Calculated properties

| formula | space group | system | measured | theory | result |
|---|---|---|---|---|---|
| TiTaGeSi3 | No. 21 | - | - | r2SCAN | E_form -0.43 eV atom⁻¹ |
| iron monosilicide (FeSi) | No. 198 | keeping the RuSi lattice | unstrained FeSi (B20, P213): bulk modulus = 172 GPa (powder, X-ray diffraction in multianvil apparatus) | MACE-MPA-0 (machine-learned potential) | bulk modulus B 39 GPa |
| ZrTiO4 | Pc | - | ZrTiO4 (alloy, Pbcn): band gap = 3.65 eV (diffuse reflectance at room temperature) | HSE06 | calculated band gap 4.59 eV |
| K2SbNbO6 | No. 123 | - | - | PET-OMat-S (machine-learned potential) | elastic modulus C44 91.55 GPa; Poisson's ratio (Hill) 0.211; aggregate compressional wave velocity V_P 7.824 km/s; isotropic aggregate V_S 4.735 km/s; θ_D from elastic constants 659.4 K |
| double perovskite Ba2CoMoO6 | - | - | ordered moment = 2 μB (for Co, 4 K, neutron diffraction) | SCAN | average DOS within approximately ±0.2 eV of the Fermi level 0.443 states/eV per atom; near-E_F spin polarization -100 %; max. atomic spin moment m_s 2.656 μB |
| Sc2AlInN4 | No. 74 | at a pressure of 6 GPa | - | PBEsol | atomic volume 10.6 Å3/atom |
| ZrSi3O8 | No. 5 | - | - | MACE-MPA-0 (machine-learned potential) | atomic volume 18.2 Å3/atom |
| CdCuF3 | No. 10 | - | - | PBE | mass density 4.450 g/cm^3; mean nearest-neighbor separation 1.976 Å; cell parameter a 4.281 Å; unit cell dimension b 3.595 Å; unit cell dimension c 5.851 Å; angle β between the conventional lattice vectors a and c 105.1 degrees |